DFT results

1. PbFeO(BO$_3$) [Pnma]: HSE06 theoretical energy gap 3.52 eV
2. Tl$_2$ZnTe$_2$ [Ibam]: HSE06 theoretical energy gap 0.87 eV
3. Tl$_2$TiO$_3$ [Pnma]: HSE06 theoretical energy gap 1.18 eV
4. In3SeS3 [I-43m]: r²SCAN theoretical energy gap 0.00 eV
5. V$_2$O$_5$ [Pnma]: GW (G0W0 from r2SCAN) theoretical energy gap 3.70 eV [lab value: V2O5 (Pmmn): band gap = 2.2 eV (indirect)]
6. Al$_2$SeS [P3m1]: an optimally tuned hybrid with spin-orbit coupling theoretical energy gap 1.15 eV
7. Ti$_4$SnO$_{10}$ [P4$_2$/mnm]: HSE06 theoretical energy gap 3.46 eV
8. beta-Li$_2$SnO$_3$: HSE06 theoretical energy gap 5.10 eV
9. RbSeS$_4$ [P$\bar{1}$]: r2SCAN+rVV10 theoretical energy gap 1.14 eV
10. Sc$_2$TeO$_6$ [P321]: G0W0 with spin-orbit coupling theoretical energy gap 5.74 eV
11. K$_2$NaBP$_2$ [C2/m]: an optimally tuned hybrid theoretical energy gap 3.21 eV
12. Cu2GeTeS2 [Cc]: r²SCAN theoretical energy gap 0.50 eV
13. NaTaO$_3$ [Pnma]: HSE06 theoretical energy gap 3.83 eV [lab value: band gap = 4.0 eV (orthorhombic perovskite)]
14. NaSbO$_2$ [C2/c]: evGW0 theoretical energy gap 3.28 eV
15. KSrNb$_2$O$_6$ [P4/mmm]: r2SCAN+rVV10 theoretical energy gap 0.00 eV
16. AgZn$_2$InPo$_4$ [I$\bar{4}$], spin-paired calculation: HSE06 theoretical energy gap 0.00 eV
17. NaSc3(H2PO3)6(HPO3)2 [#2]: GW (G0W0 from r2SCAN) theoretical energy gap 9.19 eV
18. cubic ScN: HSE06 theoretical energy gap 0.92 eV [lab value: band gap = 1.2 eV (rock salt, ARPES)]
19. K$_2$Cu$_2$SnTe$_4$ [Fmm2]: r2SCAN+rVV10 theoretical energy gap 0.25 eV
20. V12CuB36 [P2/m], no spin: r²SCAN theoretical energy gap 0.00 eV
21. Ag$_3$Cu$_3$P$_2$S$_8$ [P1]: an optimally tuned hybrid with spin-orbit coupling theoretical energy gap 2.62 eV [lab value: Ag1.5Cu1.5PS4 (alloy, Pmn21): band gap = 2.37 eV (diffuse reflectance)]
22. Ta4BeAl [P4/mcc]: r2SCAN+rVV10 theoretical energy gap 0.00 eV
23. Ruddlesden-Popper K$_3$Mn$_2$F$_7$: r2SCAN+U+rVV10 theoretical energy gap 3.84 eV
24. Li$_2$BaTe$_2$ [Pnma]: DD-RSH-CAM with spin-orbit coupling theoretical energy gap 2.70 eV